Calculations on MnPt3 in Pm-3m (on the lattice of MnCo3) with LDA yield a N(E) within ~0.2 eV of EF of 1.044 states/eV per atom and a largest on-site spin moment of 0.000 μB. As measured, unstrained MnPt3 (Cu3Au type, Pm-3m) has an ordered moment of 3.6 μB (for Mn, 77 K, neutron diffraction and magnetization).
With SevenNet-0 (machine-learned potential), we obtain for Sb2OSeTe in R3m (remark: doubtful: it includes the strain energy of another functional's geometry) a ΔHf of -0.36 eV/atom.
With MACE-MPA-0 (machine-learned potential), we obtain for ScGaAs2O8 in P-4 (remark: without LO-TO splitting) an ω_max(Γ) of 929 1/cm.
Calculations on Ge2Sc2Te5 in P-3m1 ((0001)-plane biaxial strain: +2.4%, cell clamped out of plane) with rVV10 yield a calculated lowest direct band-gap energy E_dir of 0.866 eV.
With LAK, we obtain for TaCrC2 in R-3m a magnetization M of 0.55 μB/atom.
Calculations on Pb2BiNbO6 in Pmm2 with revTPSS yield an electron effective mass of 0.56 mₑ.
With HSE03, we obtain for Cu4ClI3 in Cm (at 2 gigapascals) a calculated energy band gap of 2.11 eV.
With GGA-PBE, we obtain for Si5GeP8 in Pm (-3% isotropic strain within the (010) plane) a N(E) within ~0.4 eV of EF of 0.111 states/eV per atom, a total energy per atom referenced to zero strain of 15.80 meV atom⁻¹ and a half-trace of the in-plane stress tensor (compression negative) of -4.103 GPa.
Calculations on alpha-magnesium hydride in P42/mnm with GGA-PBEsol yield a volume of 10.0 Å³/atom. Experiment gives MgH2 (P42/mnm) a volume of 10.27 Å³/atom (diffraction).
Calculations on a sheet of SnPtS2Se2 (+2% uniaxial strain in its plane, at right angles to a shortest lattice vector) with r²SCAN (remark: doubtful) yield an ionization potential (IP) of 5.73 eV.
Calculations on Co7FeNi8 in Fmmm with GGA-PBE yield a crystal density of 8.877 g/cm^3, an average nearest-neighbor distance ⟨dNN⟩ of 2.459 angstrom, a cell parameter a of 4.940 angstrom, a length of lattice vector b of 9.865 angstrom, a cell parameter along the c axis of 14.40 angstrom and a mean Co-site bond distance (CN = 14) of 2.635 angstrom.
With HSE06@PBE, we obtain for Ga8Se5S3 in P3m1 ((0001)-plane biaxial strain: -4.5%, cell clamped out of plane) a calculated lowest direct band-gap energy E_dir of 2.692 eV.